YBiTe3 [R3m] was studied in r²SCAN+rVV10, where its volume equals 35 A^3/atom. Within r²SCANh, CaGa₂Se₂S₂ [Cccm] is found to have a volume of 24 A^3/atom. Within r²SCAN-L, Ru₄GaAl₄Ge [Pmma] is found to have a volume of 14 A^3/atom. Y₈Bi₅Ge₃Te₂₄ [Cm] was studied in r²SCAN+rVV10, where its volume equals 33 A^3/atom. In the lab, RbTaO3 (C2/m) shows a volume of 16.53 Å³/atom (diffraction). Within r2SCAN meta-GGA, RbTaO₃ [P6₃/mmc] is found to have a volume of 15 A^3/atom. Cs2TaVN4 [F-43m] was studied in r2SCAN meta-GGA, where its volume equals 20 A^3/atom. KSc₅Ir₄Au₂ [P4/mmm] was studied in r2SCAN meta-GGA, where its volume equals 19 A^3/atom. When TaSiAs (P4/nmm) is measured, the volume is 16.03 Å³/atom (diffraction). TaSiAs [P4/nmm] was studied in DFT-LDA, where its volume equals 16 A^3/atom. Ti₅C₄Bi [P6₃/mmc] was studied in r2SCAN meta-GGA, where its volume equals 12 A^3/atom. Within r2SCAN meta-GGA, Ti₂V₈Cd₂Al₄C₅ [P3̄m1] is found to have a volume of 13 A^3/atom. Within r2SCAN meta-GGA, CuAlGe₂P₄ [I4̄] is found to have a volume of 19 A^3/atom. Within r2SCAN meta-GGA, Sr₄Ru₇Sb₈ [Pmma] is found to have a volume of 24 A^3/atom. Hg₆Ga₂Se₉ [P4̄n2] was studied in HSE06 hybrid DFT, where its volume equals 28 A^3/atom. Ag₂Pt₂Ti₂O₉ [P3̄c1] was studied in r2SCAN meta-GGA, where its volume equals 12 A^3/atom. Ti₁₈Al₅Sn₇N₉ [Cm] was studied in r2SCAN meta-GGA, where its volume equals 14 A^3/atom. Within r2SCAN meta-GGA, MoSeS [Pmma] is found to have a volume of 20 A^3/atom.